First-principles data

We ran r²SCAN+rVV10 on Ca4SbBr5 (P2/m) and found that its magnetization M is 0.00 μB/atom.

When Sr2Te7O16 (P1) is calculated with r²SCAN, the shear modulus G is 15 GPa and the elastic modulus (E) is 37 GPa.

We ran r²SCAN on Ta2CuC (P63/mmc) and found that its volume is 13.7 Å³ per atom.

We ran PBEsol on Cs2Na2Se (R-3m) and found that its D_calc is 2.75 g cm⁻³, its E_compound − E_competing phases is 86 meV per atom and its density of states at the Fermi energy is 0.16 per eV per atom.

When Sc₄Ba₃O₉ (R3̄, No. 148) is calculated with r²SCAN, the shear modulus G is 67 GPa and the elastic modulus (E) is 172 GPa.

When a (113)-oriented Pd₅Mg₅Sb surface (Pmm2, No. 25) is calculated with r²SCAN+rVV10, the γ_surf is 1.18 J/m².

We ran r²SCAN+rVV10 on ThCuKS₃ (Cmcm, No. 63) and found that its maximum zone-center phonon frequency without the nonanalytic correction is 341 cm-1.

When Mg₆LiB₂ (P6̄m2, No. 187) is calculated with PBEsol, the K_0 is 48 GPa.

When Au₂BeCdCs₂Te₄ (C222, No. 21) is calculated with r²SCANh, the calculated E_g (direct) is 3.01 eV and the D_calc is 6.03 g cm⁻³.

We ran r²SCAN on Al₂CaGeO₆ (P2₁/c, No. 14) and found that its CB to CB+1 separation ΔE at the CBM k-point is 1.87 eV, its minimum VB1–VB2 splitting over states near the VBM is 0.00 eV, its effective hole mass m_h* along the direction of smallest mass is 3.06 m_0, its m_h* along the heaviest direction is 9.84 m_0, its magnitude of the exchange splitting of the valence band edge is 0.00 eV and its splitting between the top two valence bands at the VBM is 0.23 eV.

When the (101) surface of NaAlSi6O(CN2)4N6 (P1) is calculated with r²SCAN, the γ_surf is 1.22 J/m².

We ran r²SCAN on a (111)-oriented W₂La₂O₉ surface (I2₁3, No. 199) and found that its γ_surf is 0.85 J/m².

We ran r²SCAN on Tl₂Li₅ (R3̄m, No. 166) and found that its magnetization M is 0.00 μB/atom.

We ran r²SCAN on SiPS (Pnma, No. 62) and found that its K_0 is 42 GPa.

We ran r²SCAN on a (011̄3)-oriented HgYBaLi₅Sb₄ surface (P3m1, No. 156) (remark: may be polar) and found that its γ_surf is 0.51 J/m².

We ran r²SCAN+D4 on SbP (Cmc2₁, No. 36) and found that its calculated E_g (direct) is 0.57 eV.

When CsMg₃GeBi (P4/nmm, No. 129) is calculated with HSE06, the calculated energy band gap is 0.85 eV.

When BiZn4Sb7O16 (Pm) is calculated with r²SCAN+rVV10, the ΔE_f is -1.51 eV per atom.

We ran Boltzmann equation in PET-MAD, on a structure that the potential relaxed and DFT didn't on Be₄TeO₇ (F4̄3m, No. 216) (temperature: 300) and found that its wave-like tunneling fraction of κ_L at room temperature from the Boltzmann transport equation with a machine learning potential is 0.99 %, its fraction of the scattering of heat-carrying phonons arising from four-phonon (4ph) processes at room temperature in a Boltzmann transport calculation with a machine learning interatomic potential (MLIP) is 3.8 %, its cutoff MFP giving half of the total lattice thermal conductivity at room temperature by the BTE with a machine-learned force field is 135.0 nm, its κ_L along a at room temperature (MLIP, BTE) is 67.04 W/(m·K), its κ_L along b at room temperature (BTE, MLIP) is 67.04 W/(m·K) and its phonon thermal conductivity along the c axis at room temperature from the BTE with an ML potential is 67.04 W/(m·K).

We ran r²SCAN on Tm₂O₃ (R3̄c, No. 167) and found that its D_calc is 9.35 g cm⁻³ and its E_compound − E_competing phases is 48 meV per atom. Experiment gives Tm2O3 (Ia-3) a density of 8.9 g/cm³.

When Ga7N6 (R3m) is calculated with r²SCAN, the ΔE_f is -0.57 eV per atom.

When Ti5O9 (C2/m) is calculated with r²SCAN, the volume is 10.9 Å³ per atom. Experimentally, Ti5O9 (P-1) has a volume of 10.61 Å³/atom (diffraction).

We ran G0W0@r²SCAN (with r²SCAN's spin-orbit coupling added) on Al₂Au₂SrBa₂O₅ (P1, No. 1) and found that its calculated direct bandgap E_g,dir (G0W0 with SOC) is 3.20 eV and its calculated E_g,dir − E_g (G0W0+SOC) is 0.09 eV.

We ran G0W0@r²SCAN (with r²SCAN's spin-orbit coupling added) on Tl6Ti2O7 (C2/m) and found that its calculated direct bandgap E_g,dir (G0W0 with SOC) is 2.34 eV and its calculated E_g,dir − E_g (G0W0+SOC) is 0.06 eV.